[HISS] C13H10N4O5 in C2, at 1 GPa: computed VBM–CBM gap = 3.16 eV
[MACE-MPA-0 (machine-learned potential)] Sc2InO in R-3m: bulk modulus = 99 GPa
[MS-PBEl] Ba2IrN6 in Fm-3m, fixed Ba2IrO6 cell: density of states within about 0.2 eV of the Fermi energy = 1.314 states/eV per atom
[DFT (LDA)] WFeNi6 in P4/mmm: total magnetic moment per atom = 0.57 μ_B/atom
[CAM-B3LYP] Ga3In2P2Sb3 in I-4m2 (remark: doubtful: differences from other cells or methods may come from unequal k-meshes, smearings or other settings): computed VBM–CBM gap = 3.37 eV
[BLYP] Pb3SnSe2Te2 in P4/mmm, +1.5% uniaxial strain along [110]: strain energy = 2.111 meV/atom, applied uniaxial stress (σ > 0 for tension) = 1.209 GPa
[PET-OMat-S (machine-learned potential)] ZrNi2Hg3 in P6/mmm: softest optical mode frequency at q = 0 (negative if unstable) = -60.37 cm-1
[DFT (r2SCAN)] Zn5Ir6Al in Immm, uniaxially strained by +2% along [100]: cell volume per atom = 13.6 A^3/atom
[DFT (PBEsol)] CdC2N2S2 in C2/c: direction-averaged hole mass mh (harmonic mean) = 1.332 mₑ
[hybrid DFT (HSE06)] Li2ZnSiS4 in I-4: computed VBM–CBM gap = 4.37 eV; vs experiment: Li2ZnSiS4 (orthorhombic): band gap 3.9 eV
[HSE06+D3] CTe2 in P42/mnm, 0.5 GPa (remark: doubtful): direction-averaged hole mass mh (harmonic mean) = 0.709 mₑ
[DFT (r2SCAN)] VHg in Pm-3m (remark: not the ground state): total magnetic moment per atom = 1.39 μ_B/atom
[GFN1-xTB (tight binding)] Pd7In in I4/mmm: cell volume per atom = 15.9 A^3/atom
[DFT (PBEsol)] Ba2BiTaO6 in R-3: threshold energy for strong absorption (10 per micrometer) = 3.093 eV, R(589 nm) = 19.44 %, RI at 589 nm = 2.577, Im(ñ) at 589 nm = 0.000, RI at 193 nm = 1.859, Im(ñ) at 193 nm = 1.296
[r2SCAN+D3(BJ)] CH3F2NOS in P-1, +2% biaxial strain in the (100) plane, other dimensions held: strain energy = 0.573 meV/atom, avg. in-plane stress (+ = tension) = 0.380 GPa
[r2SCAN+rVV10] Si2H2Cl4 in P21/c: unit cell dimension a = 6.991 Å, unit-cell edge length b = 6.465 Å, lattice constant c = 8.305 Å, crystal density = 1.837 g/cm³, mean nearest-neighbour (NN) spacing = 1.763 Å, conventional unit cell angle β = 105.6 deg
[HSE06+D3] C6H10N4O in P-1, 1 GPa: cell volume per atom = 8.8 A^3/atom; vs experiment: C6H10N4O (P-1) at ambient pressure: volume 10.34 Å³/atom (123 K, diffraction)
[MS-B86bl] Mn6FeGaO2 in Fm-3m: density of states within about 0.2 eV of the Fermi energy = 0.426 states/eV per atom, spin polarisation near the Fermi level = 8.87 %, largest on-site spin moment = 3.246 μ_B
[DFT (LDA)] K2ZrTaO6 in Fm-3m: ν_VRH = 0.269, longitudinal sound speed in the polycrystalline material = 7.439 km s⁻¹, polycrystalline shear wave velocity = 4.180 km s⁻¹, elastic Debye temperature θD = 586.0 K
[DFT (LDA)] Ir8Li3CuGe4 in I4/mmm: density of states within about 0.4 eV of the Fermi energy = 0.323 states/eV per atom
[DFT (r2SCAN)] Hf8Zn in I4/mmm, 3 GPa: density of states within about 0.2 eV of the Fermi energy = 0.862 states/eV per atom
[DFT (r2SCAN)] CoCu7 in Fm-3m (remark: not the ground state): total magnetic moment per atom = 0.22 μ_B/atom
[DFT (PBEsol)] K2Ag2TiS4 in P1: E_f = -0.89 eV per atom
[PBEsol+DMFT] zinc-blende MoN: highest long-lived on-site d-electron moment in the paramagnetic (PM) phase = 0.488 μ_B, largest instantaneous d-shell magnetic moment = 1.843 μ_B, quasiparticle mass renormalization = 1.535
[PBEsol+DMFT] Ir7Ni2 in P-31m, on the lattice of Co7Ni2: computed VBM–CBM gap = 0.00 eV
[DFT (PBEsol)] post-perovskite MgGeO3 in Cmcm, 8 GPa: electron band mass = 0.30 mₑ
[DFT (LDA)] Cs2TaOBr5 in I4mm: electron band mass = 0.86 mₑ
[DFT (PBEsol)] double perovskite Cs2KAgF6 (remark: doubtful: the cell is unstable against strain in DFT): stiffness matrix element C11 = -31.96 GPa, stiffness matrix element C12 = 67.85 GPa, stiffness matrix element C44 = 10.12 GPa
[PBEsol+DMFT] Fe5GaIn2 in P4/mmm: highest long-lived on-site d-electron moment in the paramagnetic (PM) phase = 2.658 μ_B, largest instantaneous d-shell magnetic moment = 2.833 μ_B
[GW (G0W0@PBE)] B4 MgSe, uniaxially strained by -2.25% along [1-100]: computed VBM–CBM gap = 4.18 eV; vs experiment: unstrained MgSe (zinc blende, F-43m): band gap 4.05 eV (300 K)
[hybrid DFT (HSE06)] BaMg2Si2O7 in C2/c, +4.5% biaxial strain in the (001) plane, other dimensions held: computed VBM–CBM gap = 5.81 eV
[DFT (PBEsol)] TiCo5Ge4 in P4/mmm: density of states within about 0.2 eV of the Fermi energy = 0.844 states/eV per atom, spin polarisation near the Fermi level = -28.64 %, largest on-site spin moment = 0.723 μ_B